Nb₄TaN₅ (space group R-3m, rhombohedral) (at 6 GPa) was studied in r²SCAN, where its cell volume per atom equals 10.5 Å³/atom.

Within r2SCAN+D3(BJ), Mo₃S₄Se₂ (space group Cm, monoclinic) is found to have a cell volume per atom of 18.7 Å³/atom.

Ga₇P₂As₄Sb (space group R3m, rhombohedral) was studied in r²SCAN, where its cell volume per atom equals 22.8 Å³/atom.

Within r2SCAN+D3(BJ), C₅H₁₀N₂O₅ (space group C2/c, monoclinic) (at 1.5 GPa) is found to have a cell volume per atom of 7.9 Å³/atom. Measurements on C5H10N2O5 (C2/c) at ambient pressure find a volume of 8.90 Å³/atom (150 K, diffraction).

Within SevenNet-0 (machine-learned potential), InGa4P3Sb2 (space group Imm2) (+1.6% uniaxial strain along [001]) is found to have a cell volume per atom of 25.1 Å³/atom.

Zn₃HgSe₃Te (space group Imm2, orthorhombic) was studied in HSE06, where its cell volume per atom equals 26.0 Å³/atom.

BiSn₃Cu₄Ba₂ (space group P-4m2, tetragonal) (+2% biaxial strain in the (100) plane) was studied in r²SCAN, where its cell volume per atom equals 24.6 Å³/atom.

Bi3SbO2S4 (space group Cm) (at 3 GPa) was studied in PBEsol, where its cell volume per atom equals 20.4 Å³/atom.

PbAlBa₂S₆ (space group P4/mmm, tetragonal) was studied in PBEsol, where its cell volume per atom equals 24.6 Å³/atom.

Within PET-MAD-S 1.6 (machine-learned potential), CuRh₈ (space group I4/mmm, tetragonal) (at 12 GPa) is found to have a cell volume per atom of 12.9 Å³/atom.

In₄Ga₃As₄Sb₃ (space group R3m, rhombohedral) (-2% biaxial strain in the (0001) plane) was studied in SOGGA11, where its cell volume per atom equals 28.2 Å³/atom.

CaYB2O6 (space group R-3) was studied in PBEsol, where its cell volume per atom equals 12.2 Å³/atom.

Within r²SCAN, Ge₂SnSi₃C₆ (space group P1, triclinic) is found to have a cell volume per atom of 12.2 Å³/atom.

MoSrPO₂ (space group P4/mmm, tetragonal) (at 8 GPa) was studied in PBEsol, where its cell volume per atom equals 14.6 Å³/atom.

Sb₃Al₅PAs₇ (space group Pm, monoclinic) was studied in MACE-MPA-0 (machine-learned potential), where its cell volume per atom equals 25.7 Å³/atom.

Within PBEsol, FeRuCaP₂ (space group I-4m2, tetragonal) is found to have a cell volume per atom of 14.8 Å³/atom.

TePCl (space group P3m1) was studied in LDA, where its cell volume per atom equals 23.2 Å³/atom.

Within PBEsol, Ti₈AsP₃Sb₄ (space group I4/mmm, tetragonal) is found to have a cell volume per atom of 18.4 Å³/atom.

Within PET-OMat-S (machine-learned potential), AlCu₄Sc₅ (space group P4/mmm, tetragonal) is found to have a cell volume per atom of 17.6 Å³/atom.

Within r2SCAN+D3(BJ), ZrSnSe2Te2 (space group P-3m1) is found to have a cell volume per atom of 29.2 Å³/atom.

Within MS-PBEl, NaRa2ReO6 (space group Fm-3m) is found to have a cell volume per atom of 15.4 Å³/atom.

Within MACE-MPA-0+D3(BJ) (machine-learned potential), Ag2CdGeSe3Te (space group Cm) (+1% uniaxial strain along [100]) is found to have a cell volume per atom of 27.5 Å³/atom.

Within BEEF-vdW, Rn (space group P6₃/mmc, hexagonal) is found to have a cell volume per atom of 80.3 Å³/atom.

cubic perovskite barium zirconium oxide was studied in r²SCAN, where its cell volume per atom equals 14.9 Å³/atom. In experiments on it, the volume is 14.73 Å³/atom (diffraction).